First-principles data

(NO2)SbF6 in Cmmm / rev-vdW-DF2 / energy of formation: -1.66 eV per atom
NbZrPbAgO6 in R3 / r²SCAN / energy of formation: -2.40 eV per atom
AlTiOs2 in P63/mmc / r²SCAN / energy of formation: -0.29 eV per atom
Ta2HfBa3S9 in P63/mmc / r²SCAN / energy of formation: -1.86 eV per atom
SmScO3 in Pnma / r²SCAN / energy of formation: -3.83 eV per atom
Li5Ge3Sb in Amm2 / GGA-PBEsol / energy of formation: -0.23 eV per atom
PdGeO4 in Cmmm / r²SCAN / energy of formation: -1.09 eV per atom
BeIr4Si2 in P4/mmm / r²SCAN / energy of formation: -0.72 eV per atom
Ga2PbO5 in Cmcm / HSE / energy of formation: -1.42 eV per atom
Y5SrP2S4 in P-3m1 / r²SCAN / energy of formation: -2.20 eV per atom
Mo2Zr2C3 in C2/m / r²SCAN / energy of formation: -0.62 eV per atom
TaOCl2 (tantalum oxide dichloride) in C2/m / r2SCAN+rVV10 / energy of formation: -2.16 eV per atom [measured: TaOCl2 (phase not stated): formation enthalpy = -188 kcal/mol, or -2.04 eV/atom]
AlPt7Sr2As3 in I-4m2 / r²SCAN / energy of formation: -0.85 eV per atom
Pd3AuSb6Te2 in R-3 / r²SCAN / energy of formation: -0.25 eV per atom
GaGeSe in R-3m / r2SCAN+D4 / energy of formation: -0.45 eV per atom
ordered In1.2Ga0.8Te5 in P4/m / r2SCAN+rVV10 / energy of formation: -0.30 eV per atom
Cd2Se7O16 in P1 / r²SCAN / energy of formation: -0.82 eV per atom
ordered Hf0.5Zr0.5O2 in Cmmm / PBE0 / energy of formation: -3.59 eV per atom
TiVTc4 in P4/mmm / GGA-PBEsol / energy of formation: -0.25 eV per atom
LiSi3As3 in C2/m / r2SCAN+rVV10 / energy of formation: -0.23 eV per atom
ZnCo in Pm-3m, no spin / r²SCAN / energy of formation: 0.17 eV per atom
GaTlCs6Sb4 in P-1 / r²SCAN / energy of formation: -0.53 eV per atom
MnCsO2 in I-42d / r2SCAN+U / energy of formation: -1.80 eV per atom
MoO3 (molybdic oxide) in P63 / r2SCAN+U / energy of formation: -1.85 eV per atom [measured: MoO3 (Pnma): formation enthalpy = -745.3 kJ/mol, or -1.931 eV/atom (298 K, Kubaschewski thermochemical tables)]